Computed values

Crystal	Space group	Case	Functional	Remark	Net moment [μB/atom]	experiment
Co5Al3	Im-3m	-	HSE06 hybrid DFT	-	0.92	-
NiSn	P63/mmc	on the lattice of AuSn	optB86b-vdW	-	0.00	-
Fe2Si	P-3m1, trigonal	biaxially strained by +1% in the (0001) plane, cell otherwise fixed	DFT-LDA	-	0.64	-
Eu3Bi2	P-3m1	-	DFT (PBEsol)	-	4.20	-
Hg2NiRh	P4/mmm, tetragonal	fixed RhNiZn2 cell	r2SCAN meta-GGA	-	0.00	-
hcp Ni	P63/mmc, hexagonal	-	BLYP	-	0.64	Ni (fcc, Fm-3m): saturation moment per atom 0.604 μB
ZnPdCe2O6	R-3, rhombohedral	-	DFT (PBEsol)	-	0.20	-
MnLiCsTe2	I-4m2, tetragonal	(001) plane strained biaxially by -1.6%	LAK	not the ground state	1.00	-
La6IrO12	R-3	+2.4% uniaxial strain along [0001], other dimensions held	r2SCAN meta-GGA	-	0.16	-
PtNi5	P-6m2	-1.5% biaxial strain in the (0001) plane	MS-B86bl	-	0.65	-
BaNi2Sn2O7	I4/mmm	-	PBEsol+U	not the ground state	0.33	-
MoCu2Br6	R-3, rhombohedral	(0001) plane strained biaxially by +2.4%	r2SCAN meta-GGA	-	0.22	-
Co6NbTi	P4/mmm, tetragonal	-	DFT (PBEsol)	-	0.63	-
FeSi	P6/mmm, hexagonal	-	TM	-	0.63	FeSi (phase not stated): saturation moment per atom 0.1 μB (5 K, disordered alloy, per Fe atom, magnetisation measurements)
Ga5AlCo4Ir2	I4/mmm, tetragonal	-	vdW-DF2	-	0.10	-
Al2Mn	P4/mmm, tetragonal	-	HSE06 hybrid DFT	-	1.00	-
CuCl3	C2/m	-2.4% uniaxial strain along [001]	HSE06+D3(BJ)	-	0.00	-
Pd7Ni2	Fmmm, orthorhombic	-	r2SCAN meta-GGA	doubtful: two programs disagree under PBEsol	0.48	-
PtNi	R-3m	on the lattice of CuNi	HSE06 hybrid DFT	-	0.63	unstrained PtNi (disordered, Fm-3m): saturation moment per atom 0.25 μB (disordered, vibrating sample magnetometer)
CuNi2Fe	P4/mmm, tetragonal	-	TM	-	0.91	-
MnTe2	P-3m1, trigonal	fixed VTe2 cell	rVV10+SOC	-	0.94	-
WMnO4	P-1, triclinic	-	HSE06 hybrid DFT	not the ground state	0.83	-
RhFrF6	R-3, rhombohedral	-	rev-vdW-DF2	-	0.25	-
SnMnBr6	R-3, rhombohedral	-	r2SCAN meta-GGA	-	0.00	-
Ni2PtCu3	P3m1, trigonal	-	PBEsol+SOC	-	0.13	-
AlTiH6	R-3, rhombohedral	fixed CrAlH6 cell	r2SCAN meta-GGA	-	0.12	-
Fe2Pt2Co	I4mm, tetragonal	-	rev-vdW-DF2	-	1.59	-
GaFeMn2	F-43m, cubic	biaxially strained by -3% in the (001) plane, cell otherwise fixed	r2SCAN meta-GGA	-	1.76	unstrained GaFeMn2 (tetragonal Heusler (D0_22-type), I4/mmm): saturation moment per atom 0.1775 μB (5 K, magnetometry)
GdNiAs	P63/mmc	-	r2SCAN meta-GGA	-	2.40	-
NiCo2GeSi2	P4mm	on the lattice of RuCo2GeSi2	HISS	-	0.31	-
Au4Rh3Pt2	Fmm2, orthorhombic	-	SCAN	doubtful: the run may have ended in a false, metastable or unconverged electronic or spin state	0.00	-
V6GeSn5	P3m1	-	PBEsol+SOC	doubtful	0.06	-